Computed values

Crystal & Symmetry & Case & Functional & Remark & Result & measured \\
\hline
tetragonal CuAlS$_{2}$ & P-4m2 & - & HSE06 & - & calculated direct gap E$_{g}$,dir 2.801 eV & CuAlS2 (I-42d): band gap = 3.5 eV (optical absorption and thermoreflectance) \\
orthorhombic Ni$_{5}$Ag$_{3}$ & Fmmm & - & r²SCAN & - & volume per atom 13.1 Å^3/atom & - \\
monoclinic Si$_{6}$S$_{5}$ & C2/m & - & PET-OMat-S (machine-learned potential) & - & minimum optical phonon frequency ω$_{min}$ at the Γ point (imaginary modes negative) -150.8 cm-1 & - \\
LiAgPbN2 & P-4m2 & - & SevenNet-l3i5 (machine-learned potential) & without LO-TO splitting & top zone-centre optical mode 499 cm-1 & - \\
tetragonal Ti$_{5}$Co$_{4}$Ag & P4/mmm & - & r²SCAN & - & average DOS within approximately ±0.2 eV of the Fermi level 0.623 states/eV per atom; spin polarization ratio near the Fermi energy 55.00 %; maximum spin magnetic moment on a single atom 1.240 Bohr magnetons & - \\
monoclinic GaNbO$_{4}$ & C2/m & under biaxial strain of +4.5% in the (001) plane & PBEsol & - & volume per atom 13.2 Å^3/atom & unstrained GaNbO4 (C2): volume = 12.59 Å³/atom (diffraction) \\
rhombohedral Sr$_{2}$PtNi$_{3}$ & R-3m & - & MACE-MPA-0 (machine-learned potential) & - & bulk modulus B$_{0}$ 87 GPa & - \\
orthorhombic La$_{2}$FeGe$_{4}$ & Amm2 & - & PBEsol+DMFT & - & maximum long-time d-shell magnetic moment in the paramagnetic phase 0.980 Bohr magnetons; largest instantaneous d-shell magnetic moment 1.911 Bohr magnetons; quasiparticle mass enhancement 1.690 & - \\